Calculated properties

Compound	Symmetry	System	Method	Calculated band gap Eg [eV]	experimental value
Mn1 Ni1 Rh1 Sn1	F-43m, #216	-	GGA-PBEsol	0.00	-
As1 Nb1 P1 Ta1	Imm2, #44	+2.4% biaxial strain in the (001) plane	GGA-PBE	0.00	-
ordered In0.25Al0.75N	P-6m2, #187	-	GGA-PBE	2.08	-
Ag1 B1 Si1	P6_3/mmc, #194	at 10 GPa	optB86b-vdW	0.00	-
tetragonal bismuth ferrite	-	+0.8% biaxial strain in the (001) plane	rev-vdW-DF2	0.50	-
Ge1 O6 Si2	C2, #5	+2.4% biaxial strain in the (001) plane, other dimensions held	PW91	4.74	-
Sr2MgWO6	I4/m	+0.8% uniaxial strain along [001]	r²SCAN	3.34	unstrained Sr2MgWO6 (I4/m): optical gap 3.6 eV (onset of absorption, approximate)
C5 Mo1 Nb2 Ta2	R-3m, #166	-	r2SCAN+rVV10	0.00	-
cubic aluminum phosphide	-	+1.6% biaxial strain in the (110) plane, other dimensions held	PBE0	3.08	unstrained AlP (zincblende, F-43m): band gap 2.43 eV (300 K, indirect)
CoIrCuAl	I-4m2	-	DFT-LDA	0.00	-
ordered AlP0.6As0.4	R3m, #160	-	GGA-PBE	1.41	-
B20 RuGe	-	at 8 GPa	DFT-LDA	0.15	RuGe (B20 cubic, P213) at ambient pressure: band gap 0.15 eV (ceramic, electrical resistivity)
Eu1 S1 Se1 Tl1	R3m, #160	-	revPBE	0.00	-
bismuth sulfide (Bi2S3)	R-3m, #166	+1.5% biaxial strain in the (0001) plane	PBEsol0	1.82	unstrained Bi2S3 (Pnma): band gap 1.3 eV (298 K)
antifluorite potassium telluride	-	-	GGA-PBEsol	2.18	-
Nb1 Se3 Te1 Ti1	P3m1, #156	+0.75% biaxial strain in the (0001) plane	rev-vdW-DF2	0.00	-
Al7 Si1	P4/mmm, #123	-	optB86b-vdW	0.00	-
4H-silicon carbide	-	-3.6% biaxial strain in the (0001) plane, other dimensions held	GFN1-xTB (tight binding)	2.23	unstrained SiC (4H, P63mc): band gap 3.26 eV (300 K)
Pt1 S4 Sn1	P-3m1, #164	+2.25% biaxial strain in the (0001) plane, other dimensions held	DFT-LDA	0.31	-
BaSrTi2O6	P4/mmm	+1.6% uniaxial strain along [001], other dimensions held	SCAN	2.09	Ba0.5Sr0.5TiO3 (alloy, Pm-3m): optical gap 3.05 eV (film, spin-coated at 5500 rpm on Si, annealed at 850 C, Tauc plot from reflectance)
Al3NPAs	P3m1	+1.5% uniaxial strain along [0001]	WC	0.00	-
Co2 Cu3 Ni3	P4mm, #99	+2% biaxial strain in the (110) plane	SCAN	0.00	-
Ba1 O6 Pb1 S1	F-43m, #216	-	GGA-PBE	0.00	-
zirconium silicate (ZrSiO4)	F-43m, #216	-	HSE	6.42	ZrSiO4 (amorphous): band gap 6.0 eV